{"compound": "LiVO3", "space_group": "Pbcn", "system": "(100) surface", "method": "r2SCAN meta-GGA", "remark": "perhaps lowered by a distortion", "E_surf [J/m^2]": 0.49}
{"compound": "LaAsO4", "space_group": "I4_1/amd, tetragonal", "system": "temperature: 300", "method": "Boltzmann equation in PET-MAD, on a structure that the potential relaxed and DFT didn't", "relative weight of the Wigner coherence term in κ_lat at 300 K (BTE with an ML interatomic potential) [%]": 3.71, "four-phonon scattering fraction for heat-carrying phonons at 300 K (BTE, MLIP) [%]": 6.4, "phonon mean-free-path at a normalised accumulated thermal conductivity of 0.5 at 300 K (Peierls–Boltzmann equation, ML interatomic potential) [nm]": 33.6, "lattice contribution to the a-axis thermal conductivity at 300 K (MLFF + BTE) [W m⁻¹ K⁻¹]": 7.31, "κL along b at 300 K (BTE, MLIP) [W m⁻¹ K⁻¹]": 7.31, "c-axis lattice thermal conductivity at 300 K from the Boltzmann transport equation with a machine-learned potential [W m⁻¹ K⁻¹]": 12.33}
{"compound": "Ta3B2", "space_group": "P4/mbm", "method": "PBEsol, harmonic", "minimum PBEsol ω_opt at Γ (< 0 if imaginary) [cm⁻¹]": 145, "highest zone-centre vibrational frequency in PBEsol neglecting LO–TO splitting [cm⁻¹]": 621, "lowest cell-doubling zone-boundary phonon frequency from PBEsol (imaginary frequencies given as negative) [cm⁻¹]": 89, "PBEsol minimum phonon frequency ω_min (negative if imaginary, otherwise set to 0) [cm⁻¹]": 0, "maximum lattice vibrational frequency at the PBEsol level [cm⁻¹]": 621, "⟨ωph⟩ from PBEsol [cm⁻¹]": 318}
{"compound": "4H-InSb", "space_group": "P63mc", "method": "Boltzmann equation in r²SCAN+rVV10", "proportion of κL due to wave-like phonon tunnelling at 300 K (Boltzmann equation, r2SCAN) [%]": 0.78, "lattice thermal conductivity anisotropy ratio κ_max/κ_min at 300 K (BTE, r2SCAN)": 1.00, "worst-direction phonon thermal conductivity kph at 300 K (Boltzmann transport, r2SCAN) [W m⁻¹ K⁻¹]": 11.35, "r2SCAN+vdW average phonon linewidth-to-frequency ratio at 300 K [%]": 1.1, "mean κ_lat at T = 300 K obtained by solving the phonon Boltzmann equation with r2SCAN force constants [W m⁻¹ K⁻¹]": 11.37, "lab value": "InSb (sphalerite, F-43m): thermal conductivity 16 W/(m K) (300 K)"}
{"compound": "NiMgP2O7", "space_group": "P1, triclinic", "method": "r²SCAN+U", "modulus of rigidity (G) [GPa]": 59, "Young's modulus of elasticity [GPa]": 152}
{"compound": "HfSc3N4", "space_group": "Cmmm, orthorhombic", "system": "spin-orbit: if heavy", "method": "the bands' velocities (r²SCAN, with PBEsol's spin-orbit correction)", "r²SCAN intraband plasma frequency with spin-orbit coupling correction, if any [eV]": 5.16}
{"compound": "MoO3", "space_group": "Pc", "system": "temperature: 300", "method": "derived from AMSET without the carriers' screening of phonons (r²SCAN's bands fitted to HSE06's, with spin-orbit coupling), and from the phonons' Boltzmann equation (r²SCAN)", "ZT_max (n-type, T = 900 K, κph scaled from 300 K)": 0.39}
{"compound": "AgBO2", "space_group": "Cc", "method": "r2SCAN meta-GGA", "modulus of rigidity (G) [GPa]": 11, "Young's modulus of elasticity [GPa]": 29}
{"compound": "MoPt2-type Pt2W", "system": "(010) face", "method": "r2SCAN meta-GGA", "E_surf [J/m^2]": 2.53}
{"compound": "Li3BO", "space_group": "Immm", "system": "(015) surface", "method": "r2SCAN meta-GGA", "remark": "perhaps lowered by a distortion", "E_surf [J/m^2]": 0.39}
{"compound": "Sr2AlRhO6", "space_group": "Fm-3m", "method": "r2SCAN meta-GGA", "maximum magnetic moment on an individual atom [Bohr magnetons]": 0.74, "net magnetization [T]": 0.00, "abs((N_↑ − N_↓)/(N_↑ + N_↓)) at EF [%]": 0.00, "E(lowest non-FM order) − E(FM) [meV per magnetic atom]": -13}
{"compound": "In2Re7Y3", "space_group": "R-3m, rhombohedral", "method": "r2SCAN meta-GGA", "cell volume per atom [A^3/atom]": 19.0}
{"compound": "Ac4As3", "space_group": "I-43d, cubic", "method": "r²SCAN+rVV10", "theoretical density [g/cm^3]": 8.56, "energy relative to competing phases [meV per atom]": 125, "cohesive energy per atom [eV per atom]": 4.90, "D(EF) [per eV per atom]": 0.92}
{"compound": "Y5Bi2O6F9", "space_group": "Cm", "method": "Boltzmann equation in the hybrid HSE06", "proportion of κ_lat carried by interband phonon tunnelling at 300 K in HSE06 [%]": 49, "mode-averaged phonon linewidth normalized by frequency at 300 K with the HSE06 hybrid functional [%]": 5.1, "direction-averaged lattice thermal conductivity κ_lat at 300 K from the HSE06 phonon BTE [W m⁻¹ K⁻¹]": 1.53}
{"compound": "YBO3", "space_group": "R-3c, rhombohedral", "method": "r2SCAN meta-GGA", "theoretical density [g/cm^3]": 4.13, "energy relative to competing phases [meV per atom]": 32, "cohesive energy per atom [eV per atom]": 7.11}
{"compound": "MgAl2Ti3O10", "space_group": "Amm2", "system": "(011) surface", "method": "r2SCAN meta-GGA", "E_surf [J/m^2]": 1.12}
{"compound": "wurtzite-derived BeSiN2", "method": "r2SCAN meta-GGA", "magnetization M [μ_B/atom]": 0.00}
{"compound": "spinel Ga2ZnO4", "space_group": "Fd-3m, cubic", "system": "carriers: electrons", "method": "PBEsol, with the gap widened to HSE06's", "ε∞ (scissor-corrected to the HSE06 gap)": 3.7, "static relative permittivity εr with the bandgap opened to match HSE06": 10.7}
{"compound": "BaNi4O8", "space_group": "R-3m", "method": "Meep, on r²SCAN+U with the gap of HSE06", "wire-grid polarizer extinction ratio at 365 nm [dB]": 13.9, "transmittance of the wire-grid polariser at a wavelength of 365 nm [%]": 76}
{"compound": "Nb2TiO", "space_group": "P2_1/m, monoclinic", "method": "r²SCAN+rVV10", "magnetization M [μ_B/atom]": 0.00}
{"compound": "ScSe", "space_group": "P6_3/mmc, hexagonal", "system": "(10-10) face", "method": "r2SCAN meta-GGA", "work function Φ [eV]": 3.28}
{"compound": "HgGeS", "space_group": "Pmn2_1, orthorhombic", "method": "HSE06 hybrid DFT", "calculated Eg [eV]": 0.33}
{"compound": "NbTi4CN4", "space_group": "P6_3/mmc, hexagonal", "method": "linear response in r²SCAN", "electron-phonon coupling constant": 0.62}
{"compound": "Al2GaInN4", "space_group": "P-4m2, tetragonal", "system": "temperature: 300", "method": "Boltzmann equation in PET-MAD, on a structure that the potential relaxed and DFT didn't", "relative weight of the Wigner coherence term in κ_lat at 300 K (BTE with an ML interatomic potential) [%]": 0.00, "four-phonon scattering fraction for heat-carrying phonons at 300 K (BTE, MLIP) [%]": 3.0, "phonon mean-free-path at a normalised accumulated thermal conductivity of 0.5 at 300 K (Peierls–Boltzmann equation, ML interatomic potential) [nm]": 187.1, "lattice contribution to the a-axis thermal conductivity at 300 K (MLFF + BTE) [W m⁻¹ K⁻¹]": 118.27, "κL along b at 300 K (BTE, MLIP) [W m⁻¹ K⁻¹]": 118.27, "c-axis lattice thermal conductivity at 300 K from the Boltzmann transport equation with a machine-learned potential [W m⁻¹ K⁻¹]": 52.36}
{"compound": "PdO2", "space_group": "Pbcn", "system": "(100) surface", "method": "r²SCAN+rVV10", "E_surf [J/m^2]": 1.08}
{"compound": "Hg2GeTe4", "space_group": "P2_12_12_1, orthorhombic", "method": "HSE06 hybrid DFT", "calculated Eg [eV]": 0.75, "lab value": "Hg2GeTe4 (I-4): band gap 0.4 eV (polycrystal, Goldsmid-Sharp estimate from the measured Seebeck maximum)"}
{"compound": "Ga3Co", "space_group": "P4_2/mnm, tetragonal", "method": "r2SCAN meta-GGA", "energy width of the hyperbolic regime [eV]": 0.00, "C*ab": 3, "lightness in CIE L*a*b* colour space": 75, "CIELAB a*": 0.00, "CIELAB yellow-blue coordinate b*": -3, "lowest of the three principal plasma energies [eV]": 2.46}
{"compound": "chalcopyrite CdSiP2", "method": "r2SCAN meta-GGA", "modulus of rigidity (G) [GPa]": 43, "Young's modulus of elasticity [GPa]": 109}
{"compound": "CsBe2I5", "space_group": "P31m", "method": "r2SCAN meta-GGA", "heat of formation [eV per atom]": -0.96}
{"compound": "Al2Ga3Y3O12 garnet", "method": "r2SCAN meta-GGA", "cell volume per atom [A^3/atom]": 11.2}
{"compound": "ZnGeSe3", "space_group": "C222_1, orthorhombic", "method": "HSE06 hybrid DFT", "calculated Eg [eV]": 2.38}
{"compound": "LaTl2Br5", "space_group": "Pnma, orthorhombic", "method": "r²SCAN+rVV10", "modulus of rigidity (G) [GPa]": 11, "Young's modulus of elasticity [GPa]": 28}